Calculated properties

| crystal | space group | case | method | remark | result | experiment |
|---|---|---|---|---|---|---|
| CaN₂Si | #122 | - | DD-RSH-CAM | - | calculated lowest direct band-gap energy E_dir 6.402 eV | CaN2Si (orthorhombic, Pbca): optical gap 4.16 eV (approximate value, diffuse reflection spectrum) |
| AuPSr₂ | #160 | lattice fixed to that of Ba₂AuP | HSE06 | - | calculated lowest direct band-gap energy E_dir 1.407 eV | - |
| SrMg2H6 | P-31m | -2.25% biaxial strain in the (11-20) plane, other dimensions held | HISS | - | calculated lowest direct band-gap energy E_dir 4.460 eV; energy relative to the unstrained structure 3.994 meV/atom; mean biaxial stress (tension positive) -2.298 GPa | - |
| S₅SnZn₄ | #44 | lattice fixed to that of SnZn₄Se₅ | DD-RSH-CAM+SOC | doubtful: the cells may differ in a second way, such as a distortion that only some of them made, so their differences needn't come from the stated change | calculated lowest direct band-gap energy E_dir 3.021 eV | - |
| wurtzite SeZn | - | +2% (112̄0) biaxial strain | evGW0@r²SCAN | - | calculated lowest direct band-gap energy E_dir 2.552 eV | unstrained SeZn (wurtzite, P63mc): band gap 2.8 eV (300 K, direct) |
| ordered GeS₀.₅Se₁.₅ | #8 | -2.4% (001) biaxial strain | GW (G0W0@r²SCAN) | - | calculated lowest direct band-gap energy E_dir 2.700 eV | - |
| TiTeSe4 | C2/m | - | optB88-vdW | doubtful: the gap is so narrow that the bands may be crossed or inverted | calculated lowest direct band-gap energy E_dir 0.189 eV | - |
| LiMgN₃O₆ | #160 | - | PBE0 | - | calculated lowest direct band-gap energy E_dir 4.989 eV | - |
| AlAsS₄ | #82 | - | GGA-PBEsol | - | calculated lowest direct band-gap energy E_dir 1.747 eV | - |
| CaGa₂N₄Si | #121 | at 6 GPa | GGA-PBEsol | - | calculated lowest direct band-gap energy E_dir 2.219 eV | - |
| HfRuAl2 | F-43m | on the lattice of TiRuAl2 | HSEsol | - | calculated lowest direct band-gap energy E_dir 0.663 eV | - |
| MgO₃Zn₂ | #156 | - | CAM-B3LYP | - | calculated lowest direct band-gap energy E_dir 6.129 eV | MgO3Zn2 (alloy, P63mc): band gap 3.99 eV (film, optical transmission) |